LDA predicts that GaAlN2 (P3m1) (remark: without LO-TO splitting) has an ω_max(Γ) of 716 cm^-1. PET-MAD-S 1.6 (machine-learned potential) predicts that Ge2Si (#12) has a cell volume per atom of 22 A^3/atom. LDA predicts that tetragonal rutile vanadium dioxide has a lattice constant a of 4.534 Å, a c-axis lattice parameter of 2.722 Å, a ρ_calc of 4.921 g/cm3 and a mean nearest-neighbour distance of 1.884 Å. Experiment gives it a = 4.53, c = 2.869 Å (rutile, high-temperature tetragonal phase) and a density of 4.65 g/cm³ (tetragonal, theoretical density). PBE predicts that calcium nitride fluoride (Ca2NF) (#164) (remark: without LO-TO splitting) has an ω_max(Γ) of 503 cm^-1. LDA predicts that thallium lead iodide (TlPbI3) (#221) has a hole effective mass (harmonic mean over directions) of 0.087 m₀. HSE06@PBE gives AlPO4 (P21) (-3% biaxial strain in the (010) plane) a computed direct gap Eg,dir of 7.403 eV. EAM (force field) gives PtPd2Co (#8) (remark: without LO-TO splitting) an ω_max(Γ) of 238 cm^-1. PET-OMat-S (machine-learned potential) gives zirconium nitride (ZrN) (#139) (at 10 gigapascals) a cell volume per atom of 12 A^3/atom. Measurements on ZrN (Fm-3m) at ambient pressure find a volume of 11.99 Å³/atom (diffraction).